{"compound": "ordered SnS0.5Se1.5", "space_group": "P-3m1", "system": "P-3m1 order with 12% unlike pairs", "method": "HSE06@PBE", "calculated band gap [eV]": 1.31}
{"compound": "Ba2ZrSnO6", "space_group": "Fm-3m", "method": "HSEsol", "calculated band gap [eV]": 5.89, "observed": "BaZr0.5Sn0.5O3 (alloy, Pm-3m): band gap 4.2 eV (UV-vis diffuse reflectance at room temperature)"}
{"compound": "ordered Si2.5Ge0.5N4", "space_group": "Pm", "system": "+1.5% uniaxial strain along [100], other dimensions held", "method": "GGA-PBEsol", "calculated band gap [eV]": 3.93}
{"compound": "Ga2AsBi", "space_group": "P-4m2", "system": "at 1 GPa", "method": "optB86b-vdW", "calculated band gap [eV]": 0.00}